compound  space group  case  theory  result  experiment
Ru2Ge3  R-3c  +1% biaxial strain in the (10-10) plane, other dimensions held  hybrid DFT (HSE06)  theoretical lowest direct band-gap energy E_dir 1.118 eV; E(ε) − E(0) 3.923 meV atom⁻¹; average in-plane normal stress (+ tensile, − compressive) 3.761 GPa  unstrained Ru2Ge3 (high-temperature, P-4c2): band gap = 0.34 eV (thermal gap)
CdGeTeO6  P-31m  -1.5% biaxial strain in the (0001) plane  rev-vdW-DF2  theoretical electronic band gap 0.00 eV  -
C₇H₇IN₂O  P-1  -  r²SCAN+D3(BJ)  enthalpy of formation -0.23 eV per atom  -
C₆H₁₀N₂O₄  Ibam  -  HSE06+D3  cell volume per atom 8.0 Å³ per atom  volume = 8.17 Å³/atom (293 K, diffraction)